DFT results

[r2SCAN] tetragonal YPt2Sn2 (space group I4/mmm, no. 139): D(E) averaged from about 0.2 eV below to about 0.2 eV above E_F = 0.471 states/eV per atom
[r2SCAN] tetragonal Hf3NbO8 (space group P-4m2, no. 115): density = 9.656 g/cm³, mean NN distance = 2.046 angstrom, a-axis lattice constant = 3.558 angstrom, c-axis length = 10.28 angstrom, average distance from the Nb site to its 4 nearest neighbors = 2.034 angstrom
[HSE06] trigonal PbV2O6 (space group P-31m, no. 162): calculated lowest direct bandgap = 1.801 eV, reciprocal of the direction-averaged inverse hole effective mass = 0.585 m0 [experiment: PbV2O6 (Pnma): band gap = 2.6 eV]
[GFN1-xTB (tight binding)] Cu3BrI2 (space group Imm2) (remark: without LO-TO splitting): highest optical phonon frequency at Γ = 187 cm⁻¹
[rVV10] r-BN (space group R3m, no. 160): CBM effective mass = 0.52 m0
[PBEsol+DMFT] HfVW2O10 (space group Cm): long-time d-shell moment in the paramagnet (maximum over sites) = 0.948 Bohr magnetons, largest instantaneous d-shell moment m_inst = 1.632 Bohr magnetons, quasiparticle mass renormalisation = 2.404
[PBEsol] monoclinic In2Ge2O7, under biaxial strain of -3.6% in the (100) plane: strain energy = 17.80 meV/atom, average in-plane stress (tensile positive) = -6.047 GPa
[TM] tetragonal Al2SnTe (space group I-42d, no. 122): V/N = 29.6 A^3/atom